zinc-blende gallium arsenide (F-43m) / GW (G0W0@PBE) / calculated minimum direct energy gap 0.843 eV; vs lab value: band gap 1.42 eV (zincblende, 300 K, spectroscopic ellipsometry)
Ge2SiN4 (Imma), -3% biaxial strain in the (001) plane, other dimensions held / HSE06@PBE / calculated minimum direct energy gap 3.741 eV
Hg2Zn2S3Se (P3m1) / r2SCAN / calculated minimum direct energy gap 0.587 eV
SrTiO3 (strontium titanate) (P4mm) / GW (G0W0@PBE) / calculated minimum direct energy gap 3.794 eV; vs lab value: SrTiO3 (cubic perovskite, Pm-3m): smallest direct gap 3.77 eV (single crystal, 300 K, spectroscopic ellipsometry)